Simulation summary

compound	space group	case	measured	method	remark	result
MnCoPtNi	Pmmm	-	-	r²SCAN	-	magnetic moment 1.66 μB/atom
Cd₃ZnTe₂Se₂	Pm	-	-	r²SCAN	-	calculated band gap 0.91 eV
TiSnS₄	-	ultrathin sheet, on the lattice of ZrSnS4	-	GGA-PBEsol	-	mean distance to the nearest neighbour 2.483 Å; height between the outermost atoms 2.799 Å; mean distance from the Ti site to its 6 nearest neighbours 2.466 Å
CaF₂	Fm3̄m	-	band gap = 11.8 eV	GW (G0W0 from PBE)	-	calculated band gap 10.64 eV
InGaPAs	P3m1	+2.25% uniaxial strain along [0001], other dimensions held	-	HSE06@PBE	-	calculated band gap 0.84 eV
C	-	ultrathin sheet, +4.8% uniaxial strain in its plane, at right angles to a shortest lattice vector	-	GGA-PBEsol	-	lowest optical phonon at the zone centre (negative if imaginary) 873.9 cm⁻¹
rutile TiO₂	-	-	TiO2 (anatase, I41/amd): electron mass = 1 m_e (single crystal)	GFN1-xTB (tight binding)	-	electron effective mass 1.15 m_e
ordered Cd₀.₅Hg₀.₅Se	P4̄m2	at 3 GPa	-	DFT-LDA	-	lattice constant a 4.215 Å; lattice constant c 5.932 Å; density 7.420 g/cm³; mean distance to the nearest neighbour 2.571 Å; shortest distance from Cd to its first shell of neighbours 2.566 Å; longest distance from Cd to its first shell of neighbours 2.566 Å
ordered Si₀.₅Sn₀.₅	P3m1	-	-	r²SCAN	-	density of states at the Fermi level 0.169 states/eV per atom
InAl3N3As	P3m1	-	-	LAK	-	density of states within about 0.2 eV of the Fermi level 0.114 states/eV per atom
B19′ NiTi	-	-	-	RPBE	-	density of states within about 0.2 eV of the Fermi level 0.795 states/eV per atom; mean Fermi velocity 1.891 10⁵ m/s
ZnSnPbCl₆	P312	-	-	WC	-	calculated band gap 1.51 eV
BCT-ZnO	-	-	ZnO (P63mc): highest zone-centre phonon = 552 cm⁻¹ (the silent B1 mode, at 10 K, by inelastic neutron scattering, on a single crystal)	GGA-PBEsol	without LO-TO splitting	highest zone-center phonon 572 cm-1
InAlO₃	R3m	-	-	r²SCAN	-	electron effective mass 0.28 m_e
ZrTiO4	P21212	-	-	MS2	-	electron effective mass 4.30 m_e
Sn₂GeSe₆	P3̄1m	+2.4% biaxial strain in the (0001) plane	-	r²SCAN+D3(BJ)	-	strain normal to the (0001) plane -2.040 %
RbPb₂PBr₂	P6̄m2	+1% biaxial strain in the (0001) plane	-	GGA-PBE	-	strain normal to the (0001) plane -0.629 %
HgMg2SeTe2	P3m1	+1.2% biaxial strain in the (0001) plane	-	GGA-PBEsol	-	lowest optical phonon at the zone centre (negative if imaginary) 23.79 cm⁻¹
Heusler MnFe₂Al	-	on the lattice of VFe2Al	-	GGA-PBE	doubtful	density of states within about 0.2 eV of the Fermi level 0.446 states/eV per atom; spin polarisation near the Fermi level 84.84 %
Rb₂Co₃ZrF₁₂	R3̄m	-	-	r²SCAN	-	magnetic moment 0.17 μB/atom
Zn₄S₂SeTe	P1	P1 order with 58% unlike pairs	-	r²SCAN	doubtful: it includes the strain energy of another functional's geometry	formation energy -0.80 eV/atom
Ba₂NiB₆O₁₂	R3̄	-	-	GGA-PBEsol	-	density 4.183 g/cm³; mean distance to the nearest neighbour 1.518 Å; lattice constant a 7.032 Å; lattice constant c 16.41 Å; mean distance from the Ni site to its 6 nearest neighbours 2.092 Å
ordered Si₀.₅Ge₀.₅	R3̄m	-	-	GGA-PBEsol	-	shear modulus (Hill average) 56.65 GPa; Young's modulus (Hill average) 137.8 GPa; elastic constant C11 165.3 GPa; elastic constant C12 44.28 GPa; elastic constant C13 34.80 GPa
LiAuCuAl	F-43m	-	-	vdW-DF-C09	-	density of states within about 0.2 eV of the Fermi level 0.256 states/eV per atom; mean Fermi velocity 11.96 10⁵ m/s